First-principles data

With DFT (LDA), we obtain for InGaAs2 [P3m1] a min. optical phonon freq. at Γ (imag. as negative) of 46.01 cm-1.
Calculations on γ-germanium telluride [Pnma, orthorhombic] (+6.75% shear strain between [001] and [010]) with rev-vdW-DF2 yield a strain-induced change in total energy of 22.03 meV atom⁻¹ and a shear stress τ of 3.883 GPa.
With PBE+D3, we obtain for ilmenite-type sodium bismuthate a m_e* of 0.35 m0.
With PET-OMat-S (machine-learned potential), we obtain for B₂NP [C2/m, monoclinic] (remark: doubtful: it includes the strain energy of another functional's geometry) a heat of formation of -0.26 eV per atom.
Calculations on ordered PbS₀.₅Se₀.₅ [R3̄m, rhombohedral] with PET-OMat-S (machine-learned potential) yield a V/N of 28.5 Å3/atom.
Calculations on platinum [Fm3̄m, cubic] with revTPSS yield an elastic constant C44 of 83.12 GPa. In experiments on Pt (Fm-3m), the C44 is 76.5 GPa (single crystal, 300 K).
With DFT-PBE, we obtain for Pt6TiSi2 [P-6] (-1% biaxial strain in the (0001) plane) a calculated band-gap energy of 0.00 eV.
With DFT-PBEsol, we obtain for NbTa₅N₆ [R3, rhombohedral] (at 12 GPa) a relative volume change of -4.331 %.
With DFT-PBEsol, we obtain for InMo₂Zr₂Te₈ [Imm2, orthorhombic] (+0.5% biaxial strain in the (001) plane) a density of electronic states g(E) within roughly 0.4 eV on either side of the Fermi level of 0.375 states/eV per atom and a largest local magnetic moment (spin contribution) of 0.001 μ_B.
Calculations on hafnium disulfide [P6₃mc, hexagonal] with optB88-vdW yield an incompressibility of 41 GPa. When HfS2 (P-3m1) is measured, the bulk modulus is 31.9 GPa.
Calculations on ordered GeS₀.₂₅Se₀.₇₅ [Pm, monoclinic] (+1% biaxial strain in the (001) plane) with vdW-DF-cx yield a calculated direct band gap of 1.027 eV.
Calculations on tetragonal zirconia (-0.5% biaxial strain in the (001) plane) with HSE06@PBE yield a calculated band-gap energy of 6.12 eV. Measurements on unstrained ZrO2 (tetragonal, P42/nmc) find a band gap of 5.8 eV.
With rev-vdW-DF2, we obtain for AlB₃N₄ [P6̄m2, hexagonal] (at 6 GPa) a V/N of 8.6 Å3/atom.
Calculations on CoPtGeSi [Pmc2₁, orthorhombic] with MACE-MPA-0 (machine-learned potential) yield a V/N of 14.2 Å3/atom.
Calculations on AlPN2 [P-6m2] with vdW-DF-cx yield a V/N of 12.5 Å3/atom.
With DFT-PBE, we obtain for stishovite (silica) [P4₂/mnm, tetragonal] (at 5 GPa) (remark: without LO-TO splitting) an ω_max(Γ) of 926 cm-1. As measured, SiO2 (P42/mnm) at ambient pressure has a highest zone-centre phonon of 966.2 cm⁻¹ (Raman).
With DFT-PBEsol, we obtain for Zn₂MgTe₃ [P3m1, trigonal] an a-axis lattice constant of 4.364 Å, a lattice constant c of 10.80 Å, a crystallographic density D_x of 5.013 g/cc and an average nearest-neighbor distance of 2.653 Å.
Calculations on FeKSSe [Cc, monoclinic] with DFT (r2SCAN) (remark: not the ground state) yield a density of electronic states g(E) within roughly 0.2 eV on either side of the Fermi level of 0.319 states/eV per atom, a spin polarization P close to the Fermi level of 99.97 % and a largest local magnetic moment (spin contribution) of 2.681 μ_B.
With DFT-PBE, we obtain for VTi₃C₂N₂ [R3m, rhombohedral] (-1.5% biaxial strain in the (0001) plane) a density of electronic states g(E) within roughly 0.2 eV on either side of the Fermi level of 0.395 states/eV per atom.
Calculations on MgZnO2 [R3m] (+2.4% uniaxial strain along [11-20]) with DFT-PBE yield a V/N of 12.4 Å3/atom.
Calculations on strontium zinc oxide [P3m1, trigonal] (at 0.5 GPa) with DFT-PBE yield a V/N of 17.0 Å3/atom. When SrZnO2 (Pnma) at ambient pressure is measured, the volume is 13.90 Å³/atom (diffraction).
With MACE-MPA-0 (machine-learned potential), we obtain for ordered Sn₀.₅Ge₀.₂₅Si₀.₂₅ [P4̄m2, tetragonal] an isotropic shear modulus μ (Hill approximation) of 23.58 GPa, a modulus of elasticity (Hill average) of 62.81 GPa, an elastic constant C11 of 97.89 GPa, an elastic constant C12 of 38.21 GPa, an elastic constant C13 of 51.07 GPa and an elastic constant C33 of 83.29 GPa.
Calculations on magnesium indium oxide [I4/mmm, tetragonal] with DFT-PBE yield a heat of formation of -1.46 eV per atom.
Calculations on Sn5Si9 [R3m] (on the lattice of Ge5Si9) with rSCAN yield a calculated band-gap energy of 0.00 eV.
With MACE-MPA-0 (machine-learned potential), we obtain for SRO [C2/m, monoclinic] (-1% biaxial strain in the (100) plane) a strain-induced change in total energy of 0.542 meV atom⁻¹ and a mean in-plane stress (negative in compression) of -0.663 GPa.
Calculations on InNi₂La₂ [P4/mbm, tetragonal] with MACE-MPA-0 (machine-learned potential) yield a V/N of 22.8 Å3/atom.
With DFT-PBE, we obtain for CuLi₂As [Fm3̄m, cubic] a density of electronic states g(E) within roughly 0.2 eV on either side of the Fermi level of 0.311 states/eV per atom and an average Fermi velocity of 5.550 10⁵ m/s.
Calculations on wurtzite aluminum nitride [P6₃mc, hexagonal] with hybrid DFT (HSE06) yield a calculated band-gap energy of 5.44 eV. Experimentally, it has a band gap of 6.02 eV.
With DFT (LDA), we obtain for Li₂SeO [P6₃mc, hexagonal] an a-axis lattice constant of 3.618 Å, a lattice constant c of 8.797 Å, a crystallographic density D_x of 3.625 g/cc and an average nearest-neighbor distance of 2.101 Å.
Calculations on TaTi [Cmmm, orthorhombic] (-1.6% uniaxial strain along [100]) with DFT-PBEsol yield a V/N of 17.0 Å3/atom.
With PET-OMat-S (machine-learned potential), we obtain for IrNdGe₃ [I4mm, tetragonal] a min. optical phonon freq. at Γ (imag. as negative) of 74.92 cm-1.
With DFT-PBEsol, we obtain for ZrCu [Cm, monoclinic] (+1.2% biaxial strain in the (100) plane) a V/N of 17.0 Å3/atom.